DFT results

compound & space group & case & method & result & experiment \\
\hline
Mg$_4$S$_2$SeTe & I$\bar{4}$2m, no. 121 & - & PET-MAD-S 1.6 (machine-learned potential) & second-order elastic constant C$_{44}$ 26.81 GPa; Poisson's ratio (Hill) 0.329; polycrystalline longitudinal elastic wave velocity v$_l$ 5.017 km s⁻¹; transverse sound velocity v$_t$ of the polycrystalline aggregate 2.531 km s⁻¹; Debye temperature (elastic) 284.9 K & - \\
Mg$_3$N$_4$W & I$\bar{4}$2m, no. 121 & - & MACE-MPA-0 (machine-learned potential) & second-order elastic constant C$_{44}$ 78.17 GPa; Poisson's ratio (Hill) 0.300; polycrystalline longitudinal elastic wave velocity v$_l$ 6.473 km s⁻¹; transverse sound velocity v$_t$ of the polycrystalline aggregate 3.462 km s⁻¹; Debye temperature (elastic) 485.8 K & - \\
AlNaSSe & R3m, no. 160 & - & SevenNet-0 (machine-learned potential) & second-order elastic constant C$_{44}$ 24.27 GPa; Poisson's ratio (Hill) 0.281; polycrystalline longitudinal elastic wave velocity v$_l$ 5.421 km s⁻¹; transverse sound velocity v$_t$ of the polycrystalline aggregate 2.992 km s⁻¹; Debye temperature (elastic) 366.5 K & - \\
RbCoCrF6 & P312 & - & PET-OMat-S (machine-learned potential) & second-order elastic constant C$_{44}$ 13.34 GPa; Poisson's ratio (Hill) 0.311; polycrystalline longitudinal elastic wave velocity v$_l$ 4.060 km s⁻¹; transverse sound velocity v$_t$ of the polycrystalline aggregate 2.128 km s⁻¹; Debye temperature (elastic) 274.7 K & - \\
SrLa2TiO6 & R-3 & - & SevenNet-l3i5 (machine-learned potential) & second-order elastic constant C$_{44}$ 34.67 GPa; Poisson's ratio (Hill) 0.278; polycrystalline longitudinal elastic wave velocity v$_l$ 5.108 km s⁻¹; transverse sound velocity v$_t$ of the polycrystalline aggregate 2.833 km s⁻¹; Debye temperature (elastic) 380.1 K & - \\
C$_2$GaSTi$_4$ & P$\bar{6}$m2, no. 187 & - & MACE-MPA-0 (machine-learned potential) & second-order elastic constant C$_{44}$ 114.4 GPa; Poisson's ratio (Hill) 0.218; polycrystalline longitudinal elastic wave velocity v$_l$ 7.795 km s⁻¹; transverse sound velocity v$_t$ of the polycrystalline aggregate 4.682 km s⁻¹; Debye temperature (elastic) 654.1 K & - \\
FIRb & I4/mmm, no. 139 & - & PET-MAD-S 1.6 (machine-learned potential) & second-order elastic constant C$_{44}$ 2.52 GPa; Poisson's ratio (Hill) 0.349 & - \\
Ta$_8$V & I4/mmm, no. 139 & - & PET-OMAD-S (machine-learned potential) & second-order elastic constant C$_{44}$ 28.09 GPa; Poisson's ratio (Hill) 0.423; polycrystalline longitudinal elastic wave velocity v$_l$ 3.640 km s⁻¹; transverse sound velocity v$_t$ of the polycrystalline aggregate 1.327 km s⁻¹; Debye temperature (elastic) 173.8 K & - \\
CrPbPt$_6$ & P4/mmm, no. 123 & - & MACE-MPA-0 (machine-learned potential) & second-order elastic constant C$_{44}$ 50.93 GPa; Poisson's ratio (Hill) 0.383; polycrystalline longitudinal elastic wave velocity v$_l$ 3.854 km s⁻¹; transverse sound velocity v$_t$ of the polycrystalline aggregate 1.681 km s⁻¹; Debye temperature (elastic) 222.7 K & - \\
Al$_2$AsIn$_4$P$_5$ & P3m1, no. 156 & - & GFN1-xTB (tight binding) & second-order elastic constant C$_{44}$ 22.33 GPa; Poisson's ratio (Hill) 0.329; empirically estimated Vickers hardness 3.802 GPa; polycrystalline longitudinal elastic wave velocity v$_l$ 4.867 km s⁻¹; transverse sound velocity v$_t$ of the polycrystalline aggregate 2.457 km s⁻¹; Debye temperature (elastic) 281.8 K & - \\
SiZr$_2$ & P4/nmm, no. 129 & - & PET-MAD-S 1.6 (machine-learned potential) & second-order elastic constant C$_{44}$ 62.27 GPa; Poisson's ratio (Hill) 0.309; polycrystalline longitudinal elastic wave velocity v$_l$ 5.438 km s⁻¹; transverse sound velocity v$_t$ of the polycrystalline aggregate 2.858 km s⁻¹; Debye temperature (elastic) 351.6 K & - \\
Al$_5$As$_4$Bi & I$\bar{4}$, no. 82 & - & GFN1-xTB (tight binding) & second-order elastic constant C$_{44}$ 28.60 GPa; Poisson's ratio (Hill) 0.325; polycrystalline longitudinal elastic wave velocity v$_l$ 4.327 km s⁻¹; transverse sound velocity v$_t$ of the polycrystalline aggregate 2.204 km s⁻¹; Debye temperature (elastic) 253.5 K & - \\
Al$_2$CuNi$_5$ & I4/mmm, no. 139 & - & EAM (force field) & second-order elastic constant C$_{44}$ 58.02 GPa; Poisson's ratio (Hill) 0.324; polycrystalline longitudinal elastic wave velocity v$_l$ 4.623 km s⁻¹; transverse sound velocity v$_t$ of the polycrystalline aggregate 2.358 km s⁻¹; Debye temperature (elastic) 341.4 K & - \\
CrFeNi6 & P4/mmm & - & PET-OMat-S (machine-learned potential) & second-order elastic constant C$_{44}$ 131.1 GPa; Poisson's ratio (Hill) 0.259; polycrystalline longitudinal elastic wave velocity v$_l$ 5.810 km s⁻¹; transverse sound velocity v$_t$ of the polycrystalline aggregate 3.313 km s⁻¹; Debye temperature (elastic) 492.0 K & - \\
Al4NP2As & P3m1 & - & GFN1-xTB (tight binding) & second-order elastic constant C$_{44}$ 24.20 GPa; Poisson's ratio (Hill) 0.315; empirically estimated Vickers hardness 4.531 GPa; polycrystalline longitudinal elastic wave velocity v$_l$ 6.312 km s⁻¹; transverse sound velocity v$_t$ of the polycrystalline aggregate 3.279 km s⁻¹; Debye temperature (elastic) 407.7 K & - \\
Hg2Zn5Te7 & I-4m2 & - & Stillinger-Weber (force field) & second-order elastic constant C$_{44}$ 20.12 GPa; Poisson's ratio (Hill) 0.335; polycrystalline longitudinal elastic wave velocity v$_l$ 3.361 km s⁻¹; transverse sound velocity v$_t$ of the polycrystalline aggregate 1.674 km s⁻¹; Debye temperature (elastic) 180.3 K & - \\
ScBiS3 & R3c & - & PET-OMAD-S (machine-learned potential) & second-order elastic constant C$_{44}$ 31.79 GPa; Poisson's ratio (Hill) 0.328; polycrystalline longitudinal elastic wave velocity v$_l$ 4.427 km s⁻¹; transverse sound velocity v$_t$ of the polycrystalline aggregate 2.240 km s⁻¹; Debye temperature (elastic) 261.5 K & - \\
Nb$_7$Ni & R$\bar{3}$m, no. 166 & - & SevenNet-l3i5 (machine-learned potential) & second-order elastic constant C$_{44}$ 35.30 GPa; Poisson's ratio (Hill) 0.426; polycrystalline longitudinal elastic wave velocity v$_l$ 5.041 km s⁻¹; transverse sound velocity v$_t$ of the polycrystalline aggregate 1.811 km s⁻¹; Debye temperature (elastic) 235.5 K & - \\
BaLa4Y4 & I4/mmm & - & SevenNet-0 (machine-learned potential) & second-order elastic constant C$_{44}$ 5.31 GPa; Poisson's ratio (Hill) 0.406; polycrystalline longitudinal elastic wave velocity v$_l$ 2.556 km s⁻¹; transverse sound velocity v$_t$ of the polycrystalline aggregate 1.015 km s⁻¹; Debye temperature (elastic) 102.5 K & - \\
AgAu$_5$ & P$\bar{6}$2m, no. 189 & - & PET-OMat-S (machine-learned potential) & second-order elastic constant C$_{44}$ 19.84 GPa; Poisson's ratio (Hill) 0.427; polycrystalline longitudinal elastic wave velocity v$_l$ 3.011 km s⁻¹; transverse sound velocity v$_t$ of the polycrystalline aggregate 1.071 km s⁻¹; Debye temperature (elastic) 138.4 K & - \\
fcc Pd & - & - & DFT-r2SCAN & second-order elastic constant C$_{44}$ 72.51 GPa; Poisson's ratio (Hill) 0.384; polycrystalline longitudinal elastic wave velocity v$_l$ 4.578 km s⁻¹; transverse sound velocity v$_t$ of the polycrystalline aggregate 1.985 km s⁻¹; Debye temperature (elastic) 270.2 K & C44 = 71.7 GPa (at room temperature, on a single crystal), Poisson's ratio = 0.39 (296 K, annealed), longitudinal speed of sound = 4.54 km/s (fcc, 293 K), transverse speed of sound = 1900 m/s (fcc), Debye temperature = 275 K (from elastic constants, elastic constants extrapolated to 0 K) \\
TeZn & R3m, no. 160 & - & PET-OMat-S (machine-learned potential) & second-order elastic constant C$_{44}$ 17.11 GPa; Poisson's ratio (Hill) 0.287; polycrystalline longitudinal elastic wave velocity v$_l$ 3.537 km s⁻¹; transverse sound velocity v$_t$ of the polycrystalline aggregate 1.934 km s⁻¹; Debye temperature (elastic) 207.7 K & TeZn (F-43m): Poisson's ratio = 0.31, longitudinal speed of sound = 3.8 km/s (298 K), Debye temperature = 220 K (from elastic constants, from measured elastic constants) \\
Al$_4$Ga$_3$P$_6$Sb & R3m, no. 160 & - & PET-MAD-S 1.6 (machine-learned potential) & second-order elastic constant C$_{44}$ 39.51 GPa; Poisson's ratio (Hill) 0.256; empirically estimated Vickers hardness 6.570 GPa; polycrystalline longitudinal elastic wave velocity v$_l$ 6.208 km s⁻¹; transverse sound velocity v$_t$ of the polycrystalline aggregate 3.553 km s⁻¹; Debye temperature (elastic) 422.7 K & - \\
Ag$_2$Ni$_7$ & P$\bar{6}$2m, no. 189 & on the lattice of Ni7Cu2 & MACE-MPA-0 (machine-learned potential) & second-order elastic constant C$_{44}$ 27.30 GPa; Poisson's ratio (Hill) 0.421; polycrystalline longitudinal elastic wave velocity v$_l$ 5.887 km s⁻¹; transverse sound velocity v$_t$ of the polycrystalline aggregate 2.171 km s⁻¹; Debye temperature (elastic) 328.6 K & - \\